With r²SCAN, we obtain for trigonal AgCuMgF₆ [#163] a hole mass (in the ab plane) of 3.9 m_e and a hole mass (along c) of 2.6 m_e.
With r2SCAN+U, we obtain for monoclinic CuP₂TeO₈ [#11] a volume of 12.6 Å³/atom.
Calculations on monoclinic AgC₁₂N₂H₈Cl [#5] with GW (G₀W₀@r2SCAN) yield a quasiparticle weight at valence top of 0.76 and a quasiparticle weight at conduction bottom of 0.79.
Calculations on ScNbFe4 [F-43m] with r²SCAN yield a net magnetic moment of 1.19 μB/atom. In the lab, Sc0.5Nb0.5Fe2 (alloy, P63/mmc) shows a saturation moment per atom of 0.1433 μB (4 K, magnetometry).
Calculations on MoRh2Pt [Amm2] with r²SCAN yield a unscreened plasma energy of free electrons of 3.44 eV, a least unscreened plasma energy over polarisations of 3.17 eV, a lowest plasmon of 9.91 eV, a sunlight absorbed by an opaque piece of 33 %, a daylight through a 10 nm film of 7 % and a width of hyperbolic range of 0.00 eV.
Calculations on La3Mg2Al [P-3m1] with r²SCAN yield an elastic constant (C11) of 81.4 GPa, an elastic constant (C12) of 21.2 GPa, an elastic constant (C13) of 12.0 GPa, an elastic constant (C33) of 93.4 GPa, an elastic constant (C44) of 20.7 GPa and an elastic constant (C14) of 13.3 GPa.
Calculations on monoclinic BaPuO₂(TeO₃)₂ [#12] with r2SCAN+rVV10 yield a net magnetic moment of 0.17 μB/atom.
With r²SCAN, we obtain for rhombohedral La₆RuRhIr₂ [#146] a resistivity times mean free path along worst axis of 31.9 ×10⁻¹⁶ Ω m².
Calculations on monoclinic CsTlTe [#12] with r2SCAN+rVV10 yield an energy above hull of 52 meV/atom, a cohesive energy of 2.68 eV/atom, a density of 5.57 g/cm³ and a formation energy with spin-orbit coupling of -0.783 eV/atom.
With r²SCAN, we obtain for Nb5Te4 [I4/m] a plasma frequency of 2.72 eV, a rms Fermi velocity of 3.38 ×10⁵ m/s, a resistivity times mean free path of 24.3 ×10⁻¹⁶ Ω m², a lowest plasma frequency of 2.47 eV, a highest plasma frequency of 3.16 eV and a resistivity times mean free path along best axis of 16.6 ×10⁻¹⁶ Ω m².
Calculations on hexagonal Y(CO₃)F [#189] with r²SCAN yield a mean Bader charge (Y) of 2.40 e, a mean Bader charge (C) of 2.40 e, a mean Bader charge (O) of -1.33 e and a mean Bader charge (F) of -0.81 e.
With r²SCAN, we obtain for Y2In3Si [Pmm2] a field gradient Vzz (Si) of -3.42 ×10²¹ V/m² and a field gradient's asymmetry (Si) of 0.50.
With r²SCAN, we obtain for Y3CuAg2 [P4/mmm] a resistivity times mean free path along worst axis of 14.7 ×10⁻¹⁶ Ω m².
Calculations on monoclinic MnTc₂O₈ [#12] with HSE yield a calculated least direct gap of 2.58 eV.
With r²SCAN, we obtain for Hf4PtGa3 [Pmm2] an absorption of a small sphere in water (400 to 700 nm) of 18 μm²/μm³ and an absorption of a small sphere in water (700 to 1350 nm) of 5.4 μm²/μm³.
With r²SCAN, we obtain for monoclinic CaAg₂PdF₆ [#12] a field gradient Vzz (Ag) of -8.71 ×10²¹ V/m², a field gradient's asymmetry (Ag) of 0.10, a field gradient Vzz (Ca) of 4.16 ×10²¹ V/m², a field gradient's asymmetry (Ca) of 0.89, a quadrupole coupling size (Ca) of 4.11 MHz and a highest NQR line (Ca) of 0.806 MHz.
Calculations on monoclinic Os₂OF₈ [#12] with r2SCAN+rVV10 yield a net magnetic moment of 0.00 μB/atom.
Calculations on triclinic K₄ZrS₄ [#2] with r2SCAN+rVV10 shifted to the HSE06 gap yield an onset of direct absorption at 1 per μm of 4.25 eV, a calculated onset above band gap of 0.12 eV, an onset of direct absorption at 10 per μm of 4.36 eV, a direct absorption at 589 nm of 0.00 per μm and an efficiency of an ideal solar cell 0.5 μm thick by direct absorption of 0.0 %.
With r²SCAN, we obtain for tetragonal HfTaIr₆ [#123] a mean Bader basin volume (Hf) of 10.8 Å³, a mean Bader basin volume (Ta) of 11.1 Å³ and a mean Bader basin volume (Ir) of 16.4 Å³.
With r²SCAN, we obtain for monoclinic SrPd₈P₂ [#12] a resistivity times mean free path along worst axis of 28.4 ×10⁻¹⁶ Ω m².
Calculations on tetragonal Ti₂MnGa [#123] with r²SCAN yield a permittivity at 633 nm (ε1) of 17 and a permittivity at 633 nm (ε2) of 26.
Calculations on η-carbide Nb₄Ni₂C with r²SCAN yield a permittivity at 633 nm (ε1) of 2.9 and a permittivity at 633 nm (ε2) of 24.
With r²SCAN, we obtain for orthorhombic ordered Mg₀.₇₅Cd₀.₂₅O [#31] a field gradient Vzz (Cd) of 3.45 ×10²¹ V/m² and a field gradient's asymmetry (Cd) of 0.01.
Calculations on Li4FeVTe2O12 [P1] with r2SCAN+U shifted to the HSE06 gap yield a refractive index at long wavelengths of 2.20, an electronic permittivity of 4.84, a refractive index at 589 nm of 2.33, a birefringence at long wavelengths of 0.035, a birefringence at 589 nm of 0.040 and a Abbe number of 10.
Calculations on monoclinic Cu₂(AsO₄)Cl [#11] with r²SCAN yield a bulk modulus of 71 GPa.
With r2SCAN+U, we obtain for Co5Cr3O16 [Cm] an electrons per atom (filled shells, Co 3d) of 7.0, a band centre from the Fermi level (filled shells, Co 3d) of -3.17 eV, an electrons per atom (filled shells, Cr 3d) of 3.9, a band centre from the Fermi level (filled shells, Cr 3d) of -3.48 eV, an electrons per atom (filled shells, O 2p) of 4.8 and a band centre from the Fermi level (filled shells, O 2p) of -3.53 eV.
With r2SCAN+U+rVV10, we obtain for scacchite (MnCl₂) [#166] a mean Bader charge (Mn) of 1.45 e and a mean Bader charge (Cl) of -0.73 e.
Calculations on tetragonal CeTcMnSi₂ [#119] with r²SCAN yield a permittivity at 633 nm (ε1) of 0.34 and a permittivity at 633 nm (ε2) of 21.
Calculations on orthorhombic Fr₃IO₅ [#63] with r²SCAN yield a volume of 23.4 Å³/atom.
With r2SCAN shifted to the HSE06 gap, we obtain for NaRu(PO4)2 [R-3] a refractive index at 589 nm (across c) of 2.71 and a refractive index at 589 nm (along c) of 2.48.
Calculations on monoclinic C₁₀H₁₄Cl₃NO₅ [#4] with r2SCAN+rVV10 yield a hole mass (along a) of 5.3 m_e and a hole mass (along b) of 31 m_e.
Calculations on orthorhombic Cs₂RbMnO₄ [#44] with r2SCAN+U shifted to the HSE06 gap yield a refractive index at 589 nm (along a) of 1.79, a refractive index at 589 nm (along b) of 1.80 and a refractive index at 589 nm (along c) of 1.80.